rocksalt YSe in Fm-3m, No. 225 by GGA-PBE => cell volume per atom 24 Å³/atom [lab value: volume 23.76 Å³/atom (diffraction)]
InGaSb2 in Pmmn by r²SCAN => mean density of states in a window of roughly ±0.2 eV centred on EF 0.483 states/eV per atom
trigonal Sn₂W₂S₇Se in P3m1, No. 156 by PBE+D3(BJ) => theoretical density 6.339 g/cc, average nearest-neighbour interatomic distance 2.511 Å, cell length a 3.376 Å, lattice constant c 24.11 Å, average W-site bond length (6 nearest neighbors) 2.484 Å
rhombohedral NaCrSe₂ in R-3m, No. 166, biaxially strained by +3% in the (0001) plane by mBJ => magnetization M 0.8 μB per atom [lab value: unstrained NaCrSe2 (R-3m): saturation moment per atom 0.75 μB (single crystal, in a saturating field, 2 K, SQUID magnetometry)]
TaSi3C4 in P3m1 by GFN1-xTB (tight binding) (remark: without LO-TO splitting) => ω_max(Γ) 784 1/cm
tetragonal Cs₃CdCl₅ in I4/mcm, No. 140 by SevenNet-l3i5+D3(BJ) (machine-learned potential) => elastic constant C44 9.17 GPa, Poisson's ratio νH in the Hill approximation 0.273, longitudinal wave velocity of the polycrystalline aggregate 2.448 km s⁻¹, speed of sound (shear waves, polycrystal) 1.369 km s⁻¹, Debye temperature from elastic constants 137.8 K
hexagonal Ta₃Pt₃Ge₂Si in P-6, No. 174 by MACE-MPA-0 (machine-learned potential) => cell volume per atom 16 Å³/atom
rhombohedral IrCu in R-3m, No. 166 by PET-OMAD-S (machine-learned potential) => Debye temperature from elastic constants 369.0 K